Computed values

[PET-OMat-S (machine-learned potential)] HfFeBC (space group P4/nmm, #129) (remark: not the ground state): lowest zone-center optical phonon frequency (negative if imaginary) = 114.8 1/cm
[vdW-DF-C09] CoPtF₆ (space group R3̄, #148): magnetic moment = 0.4 μB per atom
[DFT (PBEsol)] hexagonal La₂O₂S, biaxially strained by +1.5% in the (0001) plane: theoretical smallest direct gap = 3.263 eV
[vdW-DF] Y₃PtCd₂ (space group P3̄m1, #164): ΔEf = -0.7 eV atom⁻¹
[M05-2X] Na2AuGaF6 (space group C2/m): theoretical VBM–CBM gap = 8.2 eV
[RPA@PBEsol] RhRu₇ (space group Fm3̄m, #225) (remark: doubtful: it includes the strain energy of another functional's geometry): ΔEf = 0.1 eV atom⁻¹
[r2SCAN meta-GGA] Mn3NbFe2 (space group P4/mmm): second-order elastic constant C44 = 21.65 GPa, highest spin moment of any atom = 3.484 μB
[DFT (PBEsol)] V7Fe (space group I4/mmm): second-order elastic constant C33 = 336.9 GPa, second-order elastic constant C44 = 36.17 GPa, Poisson's ratio (Hill) = 0.380, speed of sound (longitudinal, polycrystalline) = 6.448 km s⁻¹, aggregate shear-wave velocity VS = 2.836 km s⁻¹, ΘD (elastic) = 411.6 K
[PBEsol+DMFT] Mg6Rh2Pt (space group P-3m1): largest screened d-shell local moment in the paramagnetic phase = 0.016 μB, max. instantaneous d moment = 0.940 μB, quasiparticle mass enhancement 1/Z = 1.035
[MS-PBEl] BaZrPd₂Sb₂ (space group P3̄m1, #164), biaxially strained by -1.5% in the (0001) plane: volume per atom = 24 A^3/atom
[r2SCAN+rVV10] Ge2Bi2S5 (space group P3m1), P3m1 order with 21% unlike pairs: ΔEf = -0.3 eV atom⁻¹
[DFT (PBEsol)] Au₂GeS₃ (space group Imm2, #44): volume per atom = 22 A^3/atom
[SevenNet-0 (machine-learned potential)] NbRu₂Ni (space group P4/mmm, #123): lowest zone-center optical phonon frequency (negative if imaginary) = 65.01 1/cm
[DFT (PBEsol)] Mg₃Dy (space group Fm3̄m, #225) (remark: not the ground state): lattice parameter a = 7.290 Å, ρ = 4.035 g cm⁻³, mean distance to the closest neighbouring atom = 3.157 Å [measured: a = 7.267 Å (diffraction)]
[SevenNet-0 (machine-learned potential)] TaMo₄Ni (space group P3m1, #156) (remark: doubtful: it relaxed to a cell whose proportions differ from the given one's by over 8%; without LO-TO splitting): highest-frequency Γ mode without LO–TO splitting = 232 1/cm
[rev-vdW-DF2] TaW₃S₈ (space group Imm2, #44), under 3 GPa pressure: theoretical VBM–CBM gap = 0.0 eV
[HSE06 hybrid DFT] NbPdNO (space group P4/nmm, #129): volume per atom = 11 A^3/atom
[rVV10] Sn₂S₃Se (space group Fmm2, #42), under 12 GPa pressure: density of states within about 0.2 eV of the Fermi energy = 0.496 states/eV per atom
[DFT (PBEsol)] Co₅WSi₄ (space group P4/mmm, #123): ΔEf = -0.5 eV atom⁻¹
[r2SCAN meta-GGA] HgInGa₄Se₈ (space group P4̄2m, #111), biaxially strained by -1% in the (001) plane: volume per atom = 27 A^3/atom
[r2SCAN meta-GGA] Cu₆SnWSe₈ (space group F4̄3m, #216): mh* (harmonic average over directions) = 0.267 mₑ
[PET-MAD-S 1.6 (machine-learned potential)] Cs₂RbMg₁₂As₉ (space group Cmmm, #65): ΔEf = -0.8 eV atom⁻¹
[r2SCAN+SOC] VSn₂PtSe₈ (space group P3̄m1, #164): magnetic moment = 0.1 μB per atom
[DFT (PBEsol)] SrZnBiF (space group P4/nmm, #129), +1.5% biaxial strain parallel to (001), zero out-of-plane strain: E(ε) − E(0) = 3.620 meV per atom, mean in-plane normal stress in the tension-positive convention = 1.680 GPa